PBEsol run on Cu7Al [R-3m], -2.4% biaxial strain in the (11-20) plane finished: N(E) within ~0.2 eV of EF = 0.295 states/eV per atom, elastic strain energy = 10.92 meV/atom, average of the two in-plane principal stresses (tension taken as positive) = -6.064 GPa
r²SCAN+rVV10 run on tetragonal SrRu2PbO6 [#123], under 2 GPa finished: N(E) within ~0.2 eV of EF = 0.980 states/eV per atom
PBEsol run on cubic Nb3Rh [#223], (001) biaxial strain, ε∥ = +1.6%, ε⊥ = 0 finished: N(E) within ~0.2 eV of EF = 0.768 states/eV per atom, elastic strain energy = 12.02 meV/atom, average of the two in-plane principal stresses (tension taken as positive) = 7.894 GPa
LDA run on YAlB2N4 [P-6m2] finished: N(E) within ~0.2 eV of EF = 0.244 states/eV per atom
PBEsol run on trigonal Al2Cu [#164], (0001) biaxial strain, ε∥ = +2.4%, ε⊥ = 0 finished: N(E) within ~0.2 eV of EF = 0.247 states/eV per atom, mean Fermi speed = 10.04 10⁵ m/s
PBE run on face-centered cubic Ru finished: N(E) within ~0.2 eV of EF = 1.111 states/eV per atom, mean Fermi speed = 6.655 10⁵ m/s, polycrystalline shear modulus in the Voigt-Reuss-Hill approximation = 183.0 GPa, isotropic Young's modulus in the Voigt–Reuss–Hill (VRH) scheme = 458.1 GPa, elastic stiffness coefficient c11 = 468.8 GPa, elastic stiffness coefficient c12 = 226.9 GPa; vs observed: Ru (hcp, P63/mmc): shear modulus = 171 GPa (298 K, approximate), Young's modulus = 432 GPa
AM05 run on Ni4GeSi3 [R3] finished: N(E) within ~0.2 eV of EF = 0.366 states/eV per atom
PBE run on PtPdSi2 [Pmn21], -3% uniaxial strain along [010] finished: N(E) within ~0.2 eV of EF = 0.246 states/eV per atom
PBEsol run on Ca2Pb3Sn3 [P-4m2], -0.75% biaxial strain in the (001) plane (remark: doubtful) finished: N(E) within ~0.2 eV of EF = 0.431 states/eV per atom
revTPSS run on Li3Pb [Fm-3m], on the lattice of Li3Au finished: N(E) within ~0.2 eV of EF = 0.266 states/eV per atom, mean Fermi speed = 9.490 10⁵ m/s
WC run on hexagonal ordered Ta0.5Nb0.5N [#187], +2% uniaxial deformation along [0001] finished: N(E) within ~0.2 eV of EF = 0.056 states/eV per atom
WC run on ScAg2Mg [Fm-3m], -3.6% biaxial strain in the (110) plane finished: N(E) within ~0.2 eV of EF = 0.654 states/eV per atom, mean Fermi speed = 5.073 10⁵ m/s
LDA run on tetragonal Sr2MnRePb4 [#119] finished: N(E) within ~0.2 eV of EF = 0.793 states/eV per atom, spin polarization around the Fermi energy = -8.84 %, largest atomic spin magnetic moment = 3.259 μ_B
r²SCAN run on orthorhombic TaNb4CN4 [#38], under 8 GPa finished: N(E) within ~0.2 eV of EF = 0.300 states/eV per atom
PBE run on tetragonal Li2MgSb [#123] finished: N(E) within ~0.2 eV of EF = 0.214 states/eV per atom, mean Fermi speed = 8.207 10⁵ m/s, polycrystalline shear modulus in the Voigt-Reuss-Hill approximation = 29.67 GPa, isotropic Young's modulus in the Voigt–Reuss–Hill (VRH) scheme = 69.72 GPa, elastic stiffness coefficient c11 = 92.58 GPa, elastic stiffness coefficient c12 = 14.60 GPa
PBE run on rhombohedral In2CO [#166], -2.4% uniaxial deformation along [0001] finished: N(E) within ~0.2 eV of EF = 0.186 states/eV per atom, mean Fermi speed = 4.732 10⁵ m/s, elastic strain energy = 4.935 meV/atom, tension-positive uniaxial stress = -4.623 GPa
PBE run on Zr2V3N5 [R-3m] finished: N(E) within ~0.2 eV of EF = 0.721 states/eV per atom, spin polarization around the Fermi energy = 5.23 %
PBE run on Fe2CoNi [P4/mmm], +1% biaxial strain in the (001) plane, other dimensions held finished: N(E) within ~0.2 eV of EF = 1.207 states/eV per atom, spin polarization around the Fermi energy = -72.79 %, largest atomic spin magnetic moment = 2.850 μ_B, elastic strain energy = 2.152 meV/atom, average of the two in-plane principal stresses (tension taken as positive) = 3.705 GPa
PBEsol run on ScTe [P63/mmc], +3% uniaxial strain along [0001] (remark: doubtful: the average over energy may be far from the value at the Fermi level itself, and can even change the other way) finished: N(E) within ~0.2 eV of EF = 0.585 states/eV per atom
r²SCAN run on tetragonal TiHfCN [#123], (100) biaxial strain, ε∥ = -2.4%, ε⊥ = 0 finished: N(E) within ~0.2 eV of EF = 0.275 states/eV per atom, mean Fermi speed = 7.105 10⁵ m/s, elastic strain energy = 29.25 meV/atom, average of the two in-plane principal stresses (tension taken as positive) = -18.50 GPa
PBEsol run on tetragonal Ge2Si [#139] finished: N(E) within ~0.2 eV of EF = 0.457 states/eV per atom, mean Fermi speed = 12.24 10⁵ m/s
r²SCAN run on WMoCo5Ir [Amm2] finished: N(E) within ~0.2 eV of EF = 0.526 states/eV per atom, spin polarization around the Fermi energy = 12.16 %, largest atomic spin magnetic moment = 1.135 μ_B
WC run on orthorhombic FeB [#62], [010] axis strained by +2.4%, remaining dimensions unchanged finished: N(E) within ~0.2 eV of EF = 0.811 states/eV per atom, spin polarization around the Fermi energy = -77.60 %, largest atomic spin magnetic moment = 1.177 μ_B; vs observed: unstrained FeB (Pnma): ordered moment = 1.1 μB (for Fe, 4 K, magnetisation)
SCAN run on cubic Ca6SnSiN2 [#225] finished: N(E) within ~0.2 eV of EF = 0.749 states/eV per atom